Formula	Symmetry	Case	Functional	Result	expt.
Cl2 F4 Rb3 Ti1	#123	-	r²SCAN	calculated Eg 0.99 eV	-
NaIO4	P3121	-	GGA-PBE	magnetic moment 0.00 μB per atom	-
Cs2 Pb1 Sn1	#15	-	r²SCAN+rVV10	calculated Eg 1.15 eV	-
Pt4 Zr1	#83	-	GGA-PBE	G-modulus 87.7 GPa; E-modulus 233 GPa	-
TaVCoB5	R-3m	-	r²SCAN	formation energy -0.58 eV per atom	-
lithium metaphosphate	#72	-	HSE	calculated Eg 7.42 eV	-
Fe1 N1 Sb1 Th1	#129	-	r²SCAN	formation energy -1.07 eV per atom	-
manganese sulfate	#88	-	r²SCAN+U	D_calc 3.89 g/cm³; energy above the lowest-energy combination of other phases 86 meV atom⁻¹	MnSO4 (α, Cmcm): density 3.46 g/cm³ (X-ray density, from lattice constants)
Fe1 Li2 N3 Sr3	#47	-	r²SCAN	largest local moment 2.39 μB; saturation magnetisation μ_0M_s 0.00 T; magnetic energy difference ΔE = E_other − EFM (lowest-energy other order) -161 meV per magnetic atom	-
Ba3 Hf2 O9 Sn1	#164	-	r²SCANh	magnetic moment 0.00 μB per atom	-
Ga2 Ge1 Se1	#115	-	r²SCAN	magnetic moment 0.00 μB per atom	-
Cl6 K1 Os1	#12	-	r²SCAN+rVV10	D_calc 3.34 g/cm³; energy above the lowest-energy combination of other phases 6 meV atom⁻¹; atomisation energy per atom 3.30 eV per atom	-
Mn1 Nb3 S6	#182	-	r²SCAN+rVV10	magnetic moment 0.43 μB per atom	-
Magnéli phase tetravanadium heptoxide	-	-	r²SCAN+U	average volume per atom 10.1 Å3/atom	volume 9.82 Å³/atom (diffraction)
strontium nitride iodide	#166	-	HSE06, on r²SCAN's cells	pressure derivative of the HSE06 energy gap 91.9 meV per GPa	-
V2O3	C2/c	double counting: following, kelvin: 600	PBEsol+DMFT at 600 K, paramagnetic	paramagnetic DFT+DMFT gap 0.0 eV; DMFT mass enhancement 1/Z 6.6; DMFT-calculated electronic heat capacity coefficient per f.u. 99.0 mJ/(mol K²); largest long-time local moment (z component, paramagnetic DMFT) 1.8 μB; largest instantaneous local magnetic moment along one axis from DMFT 2.11 μB	V2O3 (C2/c): band gap 0.6 eV (at an unstated temperature)
Ba2 I1 N1	#166	-	DD-r²SCANH with spin-orbit coupling	calculated Eg 2.36 eV	-
B1 Mo1 Nb1	#69	-	GGA-PBE	formation energy -0.41 eV per atom	-
TlPt2O3	R-3m	-	r²SCAN+rVV10	average volume per atom 16.3 Å3/atom	-
potassium hexafluororhenate(IV)	#164	-	r²SCAN	magnetic moment 0.00 μB per atom	-
Br4 F2 K2 Os1	#139	-	r²SCAN+rVV10	calculated Eg 1.08 eV	-
B3 La3 Li2 O10	#8	-	r²SCAN	formation energy -3.05 eV per atom	-
ilmenite sodium bismuthate	-	-	HSE	calculated Eg 2.65 eV	band gap 2.6 eV
β-lithium phosphate	-	-	r²SCAN	magnetic moment 0.00 μB per atom	-